vdW-DF-C09 run on SSeZr, 2D form, +0.8% biaxial strain in its plane finished: orientationally averaged effective hole mass (harmonic average) = 0.200 m_0, strain energy = 1.460 meV per atom, average in-plane stress σ2D (+ tensile, − compressive) = 0.722 N/m
GGA-PBE run on Nb3Ni3C (niobium nickel carbide) (Fd-3m) finished: lattice parameter a = 11.39 Å [measured: a = 11.698 Å (eta (filled Ti2Ni type))]
PW91 run on hexagonal Laves phase Be2Fe finished: magnetic moment per atom = 0.57 μ_B/atom [measured: net moment 0.647 μB/atom (at 5 K, by magnetisation measurements)]
r²SCAN run on BaO6RuSnSr (I-4) finished: magnetic moment per atom = 0.20 μ_B/atom
GGA-PBE run on cubic BaO3Ti finished: theoretical bandgap energy = 1.85 eV [measured: band gap 3.41 eV (thermal gap from high-temperature equilibrium conductivity (above 600 C), conductivity minimum vs PO2)]
GGA-PBEsol run on HNaO (R3m), +2.25% shear strain between [0001] and [11-20] finished: mean nearest-neighbour distance = 1.384 Å, shortest Na nearest-neighbour distance = 2.206 Å, longest Na–neighbour distance in the first coordination sphere = 2.382 Å
SevenNet-l3i5 (machine-learned potential) run on Ni4InSi (nickel indium silicide) (P-6m2) finished: arithmetic mean of the Voigt and Reuss shear moduli = 17.65 GPa, Hill-averaged Young's modulus = 51.05 GPa, elastic tensor component C11 = 211.4 GPa, elastic tensor component C12 = 204.3 GPa, elastic tensor component C13 = 86.96 GPa, elastic tensor component C33 = 261.1 GPa
LDA run on Ge2SnTe3 (Immm) (remark: doubtful: the gap is so narrow that the bands may be crossed or inverted) finished: theoretical smallest valence-to-conduction band gap at the same k-point = 0.038 eV
MACE-MPA-0 (machine-learned potential) run on Mg4S2SeTe (P3m1) finished: elastic tensor component C44 = 13.78 GPa, νH = 0.345, longitudinal sound velocity vl (polycrystalline) = 4.922 km s⁻¹, polycrystalline shear wave velocity = 2.392 km s⁻¹, Debye temperature from elastic constants = 267.0 K
PET-MAD-S 1.6+D3(BJ) (machine-learned potential) run on ordered Sn0.25Si0.25Ge0.5 (P3m1), +2.4% uniaxial strain along [11-20] finished: lowest zone-center optical phonon frequency (negative if imaginary) = 41.85 1/cm
GGA-PBEsol run on face-centered cubic Zr finished: ρ = 6.801 g cm⁻³, lattice parameter a = 4.466 Å [measured: Zr (P63/mmc): density 6490 kg/m³ (343 K)]
HSE06@PBE run on RbAg2I3 (Cmcm) finished: theoretical smallest valence-to-conduction band gap at the same k-point = 3.176 eV